{"compound": "La₂YLuO₆", "space_group": "Cm", "method": "DFT (PBE)", "atomic volume [Å^3/atom]": 15.0}
{"compound": "Ag₂NiSn", "space_group": "F4̄3m", "system": "uniaxial [001] strain of -0.5%", "method": "DFT (PBEsol)", "atomic volume [Å^3/atom]": 16.0}
{"compound": "Na₂CaSnO₄", "space_group": "C2/m", "system": "(010) biaxial strain, ε = +0.8%", "method": "DFT (PBEsol)", "atomic volume [Å^3/atom]": 12.9}
{"compound": "HfZrH4", "space_group": "Fd-3m", "method": "DFT (PBEsol)", "atomic volume [Å^3/atom]": 8.8}
{"compound": "CoNiAl₂", "space_group": "P2/m", "system": "(010) biaxial strain, ε = -1.5%", "method": "DFT (PBE)", "atomic volume [Å^3/atom]": 12.3}
{"compound": "Sc₂InAl₃Cd₃O₁₂", "space_group": "Cm", "method": "SevenNet-0 (machine-learned potential)", "atomic volume [Å^3/atom]": 12.4}
{"compound": "MnFe6Co", "space_group": "P4/mmm", "system": "-1.5% biaxial strain in the (001) plane", "method": "PET-OMat-S (machine-learned potential)", "atomic volume [Å^3/atom]": 11.2}
{"compound": "W3TaSi5", "space_group": "Cm", "method": "optB88-vdW", "atomic volume [Å^3/atom]": 14.8}
{"compound": "ordered In₀.₆₂₅Al₀.₃₇₅N", "space_group": "C2/m", "method": "r2SCAN meta-GGA", "atomic volume [Å^3/atom]": 11.0}
{"compound": "HfSi3O8", "space_group": "C2", "method": "MACE-MPA-0 (machine-learned potential)", "atomic volume [Å^3/atom]": 17.7}
{"compound": "Cd₂HfSnO₆", "space_group": "I4/m", "method": "MACE-MPA-0 (machine-learned potential)", "atomic volume [Å^3/atom]": 12.9}
{"compound": "Ge5SiN8", "space_group": "F-43m", "system": "-2% biaxial strain in the (001) plane", "method": "PET-MAD-S 1.6+D3(BJ) (machine-learned potential)", "atomic volume [Å^3/atom]": 9.3}
{"compound": "Gd2SiMoO8", "space_group": "I-4", "method": "PET-OMat-S (machine-learned potential)", "atomic volume [Å^3/atom]": 12.3}
{"compound": "beta-Si3N4", "space_group": "P63/m", "system": "+1.2% biaxial strain in the (0001) plane", "method": "DFT (PBEsol)", "atomic volume [Å^3/atom]": 10.7, "lab value": "unstrained Si3N4 (P63/m): volume = 10.40 Å³/atom (295 K, diffraction)"}
{"compound": "In₆NP₃Sb₂", "space_group": "P3m1", "system": "uniaxial [11̄00] strain of -0.8%", "method": "r2SCAN meta-GGA", "atomic volume [Å^3/atom]": 26.7}
{"compound": "layered lithium niobite", "method": "CHGNet 0.3.0 (machine-learned potential)", "atomic volume [Å^3/atom]": 10.0, "lab value": "volume = 9.66 Å³/atom (diffraction)"}
{"compound": "Sr₃GeS", "space_group": "P3m1", "system": "(0001) biaxial strain, ε = +3%", "method": "SevenNet-l3i5 (machine-learned potential)", "atomic volume [Å^3/atom]": 35.5}
{"compound": "Y₃In₅N₈", "space_group": "Cmm2", "system": "(001) biaxial strain, ε = -2.4%", "method": "PET-OMAD-S (machine-learned potential)", "atomic volume [Å^3/atom]": 12.8}
{"compound": "InGaO₃", "space_group": "P6₃/mmc", "method": "DFT (PBEsol)", "atomic volume [Å^3/atom]": 11.5, "lab value": "volume = 11.42 Å³/atom (diffraction)"}
{"compound": "HfWO₅", "space_group": "Pmc2₁", "method": "DFT (PBEsol)", "atomic volume [Å^3/atom]": 19.2}
{"compound": "Ti₃Ta₃Al₂C₄", "space_group": "P3m1", "method": "PET-OMAD-S (machine-learned potential)", "atomic volume [Å^3/atom]": 12.7}
{"compound": "CuTe", "space_group": "Fm-3m", "method": "DFT-LDA", "atomic volume [Å^3/atom]": 19.6, "lab value": "CuTe (Pmmn): volume = 21.37 Å³/atom (diffraction)"}
{"compound": "La₄BiSb₃", "space_group": "Pm3̄m", "system": "uniaxial [001] strain of -2.25%", "method": "PBE+D3(BJ)", "atomic volume [Å^3/atom]": 33.7}
{"compound": "SnSe₂ (tin diselenide)", "space_group": "P4₂/mnm", "method": "DFT-LDA", "atomic volume [Å^3/atom]": 26.9, "lab value": "SnSe2 (P-3m1): volume = 25.74 Å³/atom (diffraction)"}
{"compound": "PtPdTe₄", "space_group": "C2/m", "system": "(001) biaxial strain, ε = -1.6%", "method": "PET-MAD-S 1.6 (machine-learned potential)", "atomic volume [Å^3/atom]": 25.5}
{"compound": "BaCdSb₂", "space_group": "I4/mmm", "system": "(001) biaxial strain, ε = -3%", "method": "RPBE", "atomic volume [Å^3/atom]": 33.0}
{"compound": "ZnSCl", "space_group": "P2₁/m", "method": "PBE+D3(BJ)", "atomic volume [Å^3/atom]": 18.9}
{"compound": "CoTiNi₂Ge₄", "space_group": "Pm", "system": "(100) biaxial strain, ε = +2%", "method": "PET-OMAD-S (machine-learned potential)", "atomic volume [Å^3/atom]": 14.1}
{"compound": "Ni2GeSi", "space_group": "Pmn21", "system": "-1.2% uniaxial strain along [100]", "method": "DFT (PBE)", "atomic volume [Å^3/atom]": 13.0}
{"compound": "rhodochrosite (manganese carbonate)", "system": "(101̄0) biaxial strain, ε = -0.5%", "method": "DFT (PBE)", "atomic volume [Å^3/atom]": 10.5, "lab value": "unstrained MnCO3 (R-3c): volume = 10.29 Å³/atom (295 K, diffraction)"}
{"compound": "MnP-type WP", "space_group": "Pnma", "method": "DFT (PBEsol)", "atomic volume [Å^3/atom]": 14.3, "lab value": "volume = 14.39 Å³/atom (diffraction)"}
{"compound": "Cu₂Al₂SbPCl₂", "space_group": "C2", "system": "(100) biaxial strain, ε = -0.8%", "method": "DFT (PBE)", "atomic volume [Å^3/atom]": 25.8}